Simulation summary

r2SCAN+rVV10 run on Sn₄GeTe₄Se (space group R3m, no. 160) finished: hole eff. mass (ab plane) = 0.26 m₀, hole effective mass along the c axis = 1.1 m₀
HSE06 run on CaScAuSn (space group F4̄3m, no. 216) finished: calculated electronic band gap = 0.0 eV
r2SCAN+rVV10 run on MgSiF₆·6H₂O (space group P2₁/c, no. 14) finished: V/N = 9 Å3/atom [observed: volume = 10.32 Å³/atom (diffraction)]
r2SCAN+U run on inverse spinel copper ferrite (space group Imma, no. 74) finished: dE_g/dP = -19.5 meV/GPa, calculated hydrostatic deformation potential of the gap (dE_g/dlnV) = 3.46 eV, calculated rate of change of the minimum vertical gap with the natural logarithm of volume = 3.74 eV, d(log moment)/d(log volume) = 0.14, hydrostatic bulk modulus = 178 GPa
r2SCAN run on Ag₃Zn₂Al (space group Cmmm, no. 65) finished: ωp = 7.58 eV, RMS Fermi velocity = 13.3 ×10⁵ m/s, ρλ = 11.8 ×10⁻¹⁶ Ω m², lowest free-carrier plasma energy = 7.15 eV, maximum plasma energy ħω_p = 8.27 eV, product of bulk resistivity and mean free path (ρ0λ) along the optimal axis = 9.97 ×10⁻¹⁶ Ω m²
r2SCAN run on Ba₂EuMoO₆ (space group Fm3̄m, no. 225) finished: NN Mo–O separation = 1.94 Å, NN Eu–O separation = 2.32 Å, NN Ba–O separation = 3.02 Å
r2SCAN+rVV10 shifted to the HSE06 gap run on Rb₃LaPu₂Se₆ (space group C2/m, no. 12) finished: 589 nm index of refraction with vibration direction nearly normal to (001) = 2.14, refractive index at 589 nm in a direction 5° from the a axis = 2.36, refractive index nb at 589 nm = 2.39
r2SCAN+rVV10 run on C₄H₁₀Cl₂GaN (space group P2₁/c, no. 14) finished: hole effective mass at 27° from the normal to the bc plane = 3.6 m₀, hole effective mass along [010] = 4.4 m₀
r2SCAN run on La₂NiIr₄Ge₃ (space group P4̄m2, no. 115) finished: average Bader charge of La = 1.64 e, average Bader charge of Ni = 0.07 e, average Bader charge of Ir = -1.04 e, average Bader charge of Ge = 0.27 e
r2SCAN run on ScCuAl4 (space group Cmcm) finished: NN Cu–Al separation = 2.38 Å, NN Al–Al separation = 2.61 Å, NN Sc–Al separation = 2.85 Å
r2SCAN+U run on FeNbF₆ (space group P1̄, no. 2) finished: C24 = 16.5 GPa, C25 = 1.1 GPa, C26 = -4.1 GPa, C34 = -0.3 GPa, C35 = -0.3 GPa, C36 = -1.4 GPa
r2SCAN+SOC run on Sr₅ZrTi₄O₁₅ (space group P4/mmm, no. 123) finished: bandgap (r2SCAN, SOC included) = 2.22 eV [observed: SrTi0.8Zr0.2O3 (alloy, Pm-3m): band gap = 3.19 eV (nanostructure, UV-visible absorption onset)]
r2SCAN run on Mo4Fe2C (space group Fd-3m) finished: bulk elastic modulus = 259 GPa
r2SCAN run on CuAu4Ga2 (space group R-3m) finished: spectral reflectance R(λ) at 450 nm = 50 %, spectral reflectance R(λ) at 550 nm = 68 %, spectral reflectance R(λ) at 633 nm = 84 %, spectral reflectance R(λ) at 650 nm = 86 %
r2SCAN run on CaZnSnAs2 (space group Cmc21) finished: Zn 3d orbital occupancy per atom = 10, occupied Zn 3d band centre relative to the VBM = -7.26 eV, Sn 5s orbital occupancy per atom = 1.7, occupied Sn 5s band centre relative to the VBM = -6.35 eV, Sn 5p orbital occupancy per atom = 2.3, As 4s orbital occupancy per atom = 1.7
r2SCAN+rVV10 run on niobium ditelluride (space group R3m, no. 160) finished: hyperbolic spectral bandwidth Δ(ħω) = 0.06 eV, average interband ε₂ between 800 and 2500 nm = 7.6